At the r²SCAN level, Ru7Sc4As6 (Im-3m) shows an E_form of -0.87 eV per atom. At the r²SCAN level, hafnium metal (Cm) shows an E_form of 0.13 eV per atom. At the HSEsol level, Sn2W3O8 (R3m) shows an E_form of -1.80 eV per atom. According to r²SCAN, Zr32BC24N7 (Pmmm) has an E_form of -1.24 eV per atom. At the r²SCAN level, Sn2Ti2N (R-3m) shows an E_form of -0.79 eV per atom. According to r²SCAN, Zr3O (R32) has an E_form of -1.52 eV per atom. At the r²SCAN level, MgLi4N2 (R-3m) shows an E_form of -0.57 eV per atom. At the r²SCAN level, monoclinic double perovskite MoCaSr2O6 shows an E_form of -2.93 eV per atom. According to r²SCAN, Zr2Ta2SnC3Sb (P3m1) has an E_form of -0.63 eV per atom. At the r²SCAN level, Mn5Ru6Sb5 (I-4) shows an E_form of -0.21 eV per atom. According to r²SCAN, Sn4Ga5Ti15 (Cmcm) has an E_form of -0.44 eV per atom. At the r2SCAN+rVV10 level, K2H2C(CO3) (Cmcm) shows an E_form of -1.31 eV per atom. According to HSE, Pd24Dy4LiNa3O32 (Imm2) has an E_form of -1.18 eV per atom. At the r²SCAN level, V4Os (I4/m) shows an E_form of -0.34 eV per atom. At the r2SCAN+rVV10 level, Sn2Si15 (P2221) shows an E_form of 0.05 eV per atom. According to r²SCAN, Si2B2O7 (P21/c) has an E_form of -2.59 eV per atom. When Ag3AsS3 (R3c) is measured, the formation enthalpy is -111 kJ/mol (by high-temperature calorimetry). At the r²SCAN level, silver orthothioarsenite (P213) shows an E_form of -0.14 eV per atom. According to r²SCAN, AlGa3Co8Ta4 (I4/mmm) has an E_form of -0.40 eV per atom. At the GGA-PBEsol level, Ta4ZrHf2N8 (P2/m) shows an E_form of -1.49 eV per atom. According to LAK, Mg10Zn11Al2Si21P44 (C2) has an E_form of -0.48 eV per atom. According to r²SCAN, CoFe4As2Se2 (Cm) has an E_form of -0.15 eV per atom. At the r²SCAN level, TcOs3 (P63/mmc) shows an E_form of -0.08 eV per atom. According to r²SCAN, AlMgNdGeTe2 (R-3m) has an E_form of -0.86 eV per atom. According to r²SCAN, PbRb2S3 (C2/m) has an E_form of -0.90 eV per atom.